Simulation summary

NaGaGe (space group P6_3/mmc) | DFT-PBEsol | B_0 35 GPa
Zn2PbO4 (space group Fd-3m) | DFT-PBEsol | atomic volume 12.1 Å3/atom
Na2CsNbO4 (space group I-42m) | GAM | atomic volume 18.9 Å3/atom
BaAuO2 (space group P6_3/mmc) | MACE-MPA-0 (machine-learned potential) (remark: without LO-TO splitting) | highest Γ-point phonon frequency 650 cm-1
lithium zinc phosphate (space group I-4), +1% strain along [100], no Poisson relaxation | DFT-PBEsol | frequency of the lowest Γ-point optical mode (negative values denote imaginary frequencies) 166.1 cm-1 | average high-frequency dielectric constant 2.741 | direction-averaged n(0) 1.655
Mg2YAg (space group F-43m) | DFT-PBEsol | computed VBM–CBM gap 0.00 eV
TiCoGe (space group P-62m), -3.6% uniaxial strain along [11-20] | DFT-PBEsol | magnetization M 0.00 μB per atom
Y2IrAgC (space group P4/mmm) | MS0 | atomic volume 19.3 Å3/atom
monoclinic copper germanium sulfide, +0.5% biaxial strain parallel to (010) | DFT-r2SCAN | largest S–ligand distance in the first coordination shell 2.361 Å | lattice strain Δd/d_0 of the (010) planes -0.356 %
ordered Mg0.25Cd0.75S (space group R3m), (10-10) biaxial strain, ε_∥ = -4.5%, ε_⊥ = 0 | DFT-r2SCAN | strain energy 45.70 meV/atom | mean in-plane stress σ_∥ (positive = tensile) -7.165 GPa
LaCr2SiGeC (space group P4mm) | DFT-r2SCAN | average DOS within approximately ±0.4 eV of the Fermi level 0.471 states/eV per atom | spin polarization near the Fermi level 9.28 % | largest atomic spin magnetic moment 1.795 μB
ordered CaS0.25Se0.75 (space group Cmmm) | DFT-PBEsol | frequency of the lowest Γ-point optical mode (negative values denote imaginary frequencies) 87.34 cm-1 | average high-frequency dielectric constant 5.691 | direction-averaged n(0) 2.386
ordered BCl1.5I1.5 (space group Pm), at p = 3 GPa | rVV10 (remark: without LO-TO splitting) | highest Γ-point phonon frequency 870 cm-1
chalcopyrite AgAlS2 (space group I-42d), at 1 GPa | r²SCANh | computed VBM–CBM gap 3.23 eV [measured: AgAlS2 (chalcopyrite, I-42d) at ambient pressure: band gap = 3.13 eV]
RbCu2AgTeSe (space group Cm) | DFT-PBEsol | atomic volume 29.6 Å3/atom
ZnPbF6 (space group R-3) | DFT-PBEsol | atomic volume 14.3 Å3/atom [measured: volume = 13.86 Å³/atom (diffraction)]
K3Ag3As2 (space group R-3m) | PBEsol+SOC (remark: doubtful: it includes the strain energy of another functional's geometry) | formation energy per atom -0.33 eV/atom
RaSrMgMoO6 (space group F-43m) | PET-MAD-S 1.6 (machine-learned potential) | v_L (polycrystal) 5.828 km/s | polycrystalline transverse sound velocity 3.420 km/s | Θ_D (elastic) 480.5 K
B20 RhSn | DFT-r2SCAN | atomic volume 17.1 Å3/atom [measured: volume = 16.90 Å³/atom (diffraction)]
Li3Tl (space group Fm-3m), (111) biaxial strain, ε_∥ = +1%, ε_⊥ = 0 | DFT-PBEsol | average DOS within approximately ±0.2 eV of the Fermi level 0.388 states/eV per atom | average Fermi velocity 8.503 10⁵ m/s | strain energy 0.748 meV/atom | mean in-plane stress σ_∥ (positive = tensile) 0.641 GPa
Co4ZrTaSi4 (space group Cmmm) | DFT-PBEsol | average DOS within approximately ±0.2 eV of the Fermi level 0.463 states/eV per atom
Sc2Se (space group P6_3/mmc) | DFT-PBEsol | formation energy per atom -1.03 eV/atom
VPtGa (space group F-43m) | PBEsol+DMFT | largest screened d-shell local moment in the paramagnetic phase 0.000 μB | largest instantaneous d-electron local moment 1.937 μB
cuprous chromite (space group Cmcm) | DFT-PBEsol | magnetization M 0.00 μB per atom